{"compound": "wurtzite ZnTe", "space_group": "P63mc", "system": "+1% biaxial strain in the (0001) plane", "method": "PBE+D3(BJ)", "volume [Å³ per atom]": 28.7, "experiment": "unstrained ZnTe (P63mc): volume 27.59 Å³/atom (diffraction)"}